PET-MAD-S 1.6 (machine-learned potential) run on hexagonal RbLa2TlSe4 [P-6m2, No. 187] finished: elastic constant C44 = 17.17 GPa, Poisson's ratio (Hill average) = 0.271, longitudinal speed of sound in a polycrystal = 3.177 km/s, transverse speed of sound in a polycrystal = 1.782 km/s, elastic Debye temperature = 183.5 K
DFT-r2SCAN run on SrPtZn [P4/nmm] finished: resistivity from phonons at 300 K (in the basal plane) = 9.925 μΩ cm, resistivity from phonons at 300 K (along c) = 45.74 μΩ cm, electron-phonon coupling constant λ = 0.131, electrons' mean free path at 300 K = 23.14 nm
DFT-PBEsol run on monoclinic MoVC [P21/m, No. 11] (remark: without LO-TO splitting) finished: top optical phonon = 726 cm-1
DFT-HSE06 run on BeCd3S4 [P-43m] finished: computed smallest direct gap = 2.790 eV
optB88-vdW run on Rb2Li2SnO4 [C2/m] finished: mean electron mass = 0.40 m_e
DFT-PBEsol run on tetragonal In4GaSb5 [I-4, No. 82] finished: energy of formation = -0.08 eV/atom
DFT-r2SCAN run on tetragonal ScRhZn2 [I4/mmm, No. 139], in the ScRhCu2 lattice finished: density of states within about 0.2 eV of the Fermi level = 0.246 states/eV per atom, mean Fermi velocity = 8.190 10⁵ m/s, Drude plasma energy (mean over directions) = 5.697 eV, Drude plasma energy (in the basal plane) = 6.070 eV, Drude plasma energy (along c) = 4.869 eV, resistivity times mean free path, ρλ (mean over directions) = 12.95 10⁻¹⁶ Ω m²
DFT-PBEsol run on SrZn3Al4 [P4/mmm] finished: elastic constant C33 = 121.5 GPa, elastic constant C44 = 48.64 GPa, Poisson's ratio (Hill average) = 0.246, longitudinal speed of sound in a polycrystal = 5.353 km/s, transverse speed of sound in a polycrystal = 3.108 km/s, elastic Debye temperature = 385.6 K
AM05 run on YPt3B2 [P6/mmm] (remark: doubtful: it includes the strain energy of another functional's geometry) finished: energy of formation = -0.59 eV/atom
LC-ωPBE run on Pb6CdS7 [I4/mmm] finished: computed band gap = 5.48 eV
DFT (LDA) run on monoclinic Ca6S5Se [C2/m, No. 12], uniaxial strain ε = -3% along [100] finished: energy relative to the unstrained cell = 6.247 meV/atom, uniaxial stress, positive in tension = -2.960 GPa
DFT-HSE06 run on PbTi4O9 [C2], on the lattice of PbGe4O9 (remark: without LO-TO splitting) finished: top optical phonon = 922 cm-1
DFT (LDA) run on monoclinic As4Se3Te3 [Cm, No. 8], (100)-plane biaxial strain: -1% finished: computed smallest direct gap = 0.397 eV
DFT-HSE06 run on tetragonal MgCdPt2In2 [P-4m2, No. 115] finished: density of states within about 0.4 eV of the Fermi level = 0.372 states/eV per atom, highest zone-centre vibration of the computed cell = 234.1 cm⁻¹, energy of mixing from MgPtIn and CdPtIn in the F-43m structure = -2.522 meV/atom
DFT-HSE06 run on orthorhombic MnCo [Pmma, No. 51], (001)-plane biaxial strain: +0.5% (remark: without LO-TO splitting) finished: top optical phonon = 316 cm-1
PBEsol+D3(BJ) run on rhombohedral RbIF6 [R-3, No. 148] finished: mean electron mass = 2.58 m_e
DFT-HSE06 run on HfTi2GeC4 [P3m1], on the lattice of HfTi2SiC4 finished: computed smallest direct gap = 1.655 eV
PBEsol+D3(BJ)-ATM run on cubic LiTaIrAl [F-43m, No. 216] finished: lowest optical phonon at the zone centre (negative if imaginary) = 181.2 cm⁻¹, birefringence (extraordinary less ordinary index) = 0.000
DFT-PBEsol run on Ba2RuInO6 [Fm-3m] (remark: not the ground state; without LO-TO splitting) finished: top optical phonon = 760 cm-1
DFT-PBEsol run on TiGeO4 [I41/a] finished: static permittivity = 31.1
HSE06+D3 run on trigonal Li2HfCl6 (lithium hexachlorohafnate) [P-31m, No. 162] finished: computed band gap = 5.58 eV
B3PW91 run on α-plumbous oxide [P4/nmm, No. 129], (110)-plane biaxial strain: +1.5% finished: computed band gap = 2.47 eV; vs experimental value: unstrained PbO (tetragonal alpha-PbO, P4/nmm): band gap 1.9 eV (optical measurement)
DFT-r2SCAN run on cubic Cs2RbAlF6 [Fm-3m, No. 225] (remark: without LO-TO splitting) finished: top optical phonon = 562 cm-1
r2SCAN+SOC run on rhombohedral Ti3Mo3SnGe [R3, No. 146] finished: volume = 16.1 Å³/atom